DFT results

chalcopyrite ZnSnP2 in I-42d / HSEsol / C33 120 GPa / C44 57.8 GPa / C66 57.2 GPa
monoclinic CaFeSi2O6 in C2/c / AM05 / C33 181 GPa / C44 55.3 GPa / C66 59.7 GPa
fluorite-type SrCl2 / DFT-HSE06 / C33 70.6 GPa / C44 9.3 GPa / C66 9.3 GPa [observed: C44 = 9.72 GPa (195 K, ultrasonic pulse echo)]
orthorhombic CsSCN in Pnma / r2SCAN0 / C33 28.2 GPa / C44 2.3 GPa / C66 3.2 GPa
cubic Mn3Al2Si3O12 in Ia-3d / BEEF-vdW / C33 275 GPa / C44 82.1 GPa / C66 82.1 GPa [observed: C44 = 95 GPa (295 K, Brillouin scattering)]
cubic ZnCr2O4 in Fd-3m / r2SCAN+rVV10 / C33 282 GPa / C44 88.7 GPa / C66 88.7 GPa
kieserite-type FeSO4·H2O / optB88-vdW / C33 70.6 GPa / C44 25.9 GPa / C66 26.7 GPa
FeV2O4 in Fd-3m / optB86b-vdW / C33 235 GPa / C44 50.9 GPa / C66 50.9 GPa
C-type Lu2O3 / rVV10 / C33 229 GPa / C44 76.9 GPa / C66 76.9 GPa
zinc-blende ZnSe in F-43m / revPBE+D3 / C33 86.1 GPa / C44 38.0 GPa / C66 38.0 GPa [observed: C44 = 44.05 GPa (cubic, single crystal, 298 K)]
monoclinic Ca4LaO(BO3)3 in Cm / r2SCANh / C33 163 GPa / C44 34.0 GPa / C66 49.9 GPa
scheelite-type CaMoO4 in I41/a / revPBE+D3 / C33 116 GPa / C44 34.3 GPa / C66 42.7 GPa [observed: C33 = 127 GPa (powellite, single crystal, 298 K), C44 = 36.9 GPa (tetragonal 4/m, single crystal), C66 = 45.1 GPa (single crystal)]
InP / BLYP / C33 76.0 GPa / C44 38.8 GPa / C66 38.8 GPa [observed: C44 = 46 GPa]
nantokite (CuCl) / revTPSS / C33 59.4 GPa / C44 8.8 GPa / C66 8.8 GPa [observed: C44 = 13.6 GPa (single crystal, 300 K)]
jamesonite (Pb4FeSb6S14) / B3LYP (remark: it relaxed far from the starting structure) / C33 24.2 GPa / C44 13.5 GPa / C66 6.9 GPa
beta-AgI / r2SCANh / C33 39.9 GPa / C44 4.4 GPa / C66 4.7 GPa [observed: C33 = 35.4 GPa (wurtzite, 298 K), C44 = 3.73 GPa (295 K), C66 = 3.99 GPa (wurtzite, 298 K)]